cubic TlBa2SbO6 [Fm-3m], -4.5% biaxial strain in the (001) plane, other dimensions held
functional: mBJ
theoretical minimum direct band gap: 1.730 eV

tetragonal BiGaPt2Zr2 [I-42d]
functional: PBEsol
theoretical minimum direct band gap: 0.970 eV

tetragonal Cr2MgSrO8 [I-4m2]
functional: CAM-B3LYP+SOC
theoretical minimum direct band gap: 6.994 eV

post-perovskite magnesium metagermanate [Cmcm]
functional: PBEsol
theoretical minimum direct band gap: 2.722 eV
expt.: MgGeO3 (Pbca): optical gap = 5.68 eV (polycrystal, 295 K, diffuse reflectance)

CdHgZn3Se5 [R3m]
functional: r2SCAN-L
theoretical minimum direct band gap: 0.478 eV

tetragonal ordered Ba0.5Sr0.5Te [P4/mmm]
functional: HSE06
theoretical minimum direct band gap: 2.383 eV

Sc4In3N7 [I4/mmm]
functional: WC
theoretical minimum direct band gap: 0.521 eV

rhombohedral ordered In0.625Al0.375P0.5Sb0.5 [R3m], +0.8% biaxial strain in the (0001) plane
functional: HSEsol
theoretical minimum direct band gap: 0.229 eV
E(ε) − E(0): 1.455 meV atom⁻¹
average in-plane stress (tensile positive): 1.041 GPa

orthorhombic Si2CP4 [Aea2], +3.6% shear strain between [010] and [100]
functional: HSE06
theoretical minimum direct band gap: 1.240 eV
E(ε) − E(0): 0.639 meV atom⁻¹
stress in shear: 0.275 GPa

rhombohedral CuKRb2Cs2Sb2 [R-3m], +2% biaxial strain in the (10-10) plane
functional: HSE06
theoretical minimum direct band gap: 1.317 eV
E(ε) − E(0): 2.623 meV atom⁻¹
average in-plane stress (tensile positive): 0.495 GPa

monoclinic ordered Ga0.25Al0.75As0.5P0.5 [Pm], -1.5% uniaxial strain along [010]
functional: HSE06@PBE
theoretical minimum direct band gap: 2.047 eV

trigonal MgPbS2 [P3m1], at 8 GPa
functional: optB86b-vdW
theoretical minimum direct band gap: 0.926 eV

monoclinic BiSr5PO2 [Cm], on the lattice of Ba5BiPO2
functional: HSE06
theoretical minimum direct band gap: 1.362 eV
median ħω of optical transitions: 3.548 eV

rhombohedral BiCd2AcO6 [R3], -3.6% biaxial strain in the (0001) plane
functional: HSEsol
theoretical minimum direct band gap: 2.350 eV

triclinic PbSnCs2Se6 [P1], +2% biaxial strain in the (001) plane, other dimensions held
functional: HSE06
remark: doubtful: it relaxed to a cell whose proportions differ from the given one's by over 8%
theoretical minimum direct band gap: 1.514 eV
reciprocal of the direction-averaged inverse hole effective mass: 2.009 mₑ
E(ε) − E(0): 2.974 meV atom⁻¹
average in-plane stress (tensile positive): 0.617 GPa

triclinic ordered Ca5N2Se0.5S1.5 [P1]
functional: HSE06
theoretical minimum direct band gap: 2.315 eV
G_Hill: 33.62 GPa
modulus of elasticity (Hill average): 85.59 GPa
VRH Poisson's ratio: 0.273
polycrystalline P-wave velocity: 6.222 km s⁻¹
shear sound speed (polycrystalline): 3.478 km s⁻¹

orthorhombic AgCNS [Pnnm], +2% biaxial strain in the (001) plane
functional: HSE06
theoretical minimum direct band gap: 3.524 eV

chalcopyrite LiGaTe2 [I-42d]
functional: GW (G0W0 from PBE)
theoretical minimum direct band gap: 2.796 eV
expt.: band gap = 2.41 eV

hexagonal BaHTeI [P6_3mc]
functional: LAK
theoretical minimum direct band gap: 2.832 eV

tetragonal InCu2BTe4 [I-4]
functional: GW (G0W0 from HSE06)
theoretical minimum direct band gap: 1.718 eV

beta-manganese(IV) oxide
functional: HSE06
theoretical minimum direct band gap: 1.808 eV
maximum site-projected spin moment: 2.527 μB
expt.: band gap = 0.25 eV (pyrolusite), ordered moment = 2.34 μB (for Mn)

Ag4ScGaB2S8 [C2]
functional: HSE03
theoretical minimum direct band gap: 2.822 eV

C2H8N2 [P21/c]
functional: HSE06+D3
theoretical minimum direct band gap: 5.792 eV

trigonal ordered InSe0.5S0.5 [P-3m1]
functional: HSE06@PBE
theoretical minimum direct band gap: 1.315 eV

rhombohedral ordered CdSn0.5Ge0.5S3 [R3]
functional: HSE12s
theoretical minimum direct band gap: 1.544 eV

orthorhombic NaS (disodium disulfide) [Cmce]
functional: HSE06
remark: doubtful: it relaxed to a cell whose proportions differ from the given one's by over 8%
theoretical minimum direct band gap: 3.094 eV
reciprocal of the direction-averaged inverse hole effective mass: 1.454 mₑ

monoclinic SnPb2HgS4 [C2/m]
functional: r2SCAN
theoretical minimum direct band gap: 0.561 eV

orthorhombic AlLu3O6 [Cmc2_1]
functional: HSE06
theoretical minimum direct band gap: 5.806 eV

Cs4Mg2SnSi [Amm2]
functional: GW (G0W0 from r2SCAN)
theoretical minimum direct band gap: 0.960 eV

Al7P2AsSb4 [R3m], on the lattice of Ga7P2AsSb4
functional: LDA
theoretical minimum direct band gap: 0.331 eV

triclinic MnAgPO5 [P-1]
functional: HSE06
theoretical minimum direct band gap: 1.133 eV
maximum site-projected spin moment: 2.830 μB

C22H10Cl4N2 [P-1], at 4 GPa
functional: HSE06+D3(BJ)
theoretical minimum direct band gap: 1.998 eV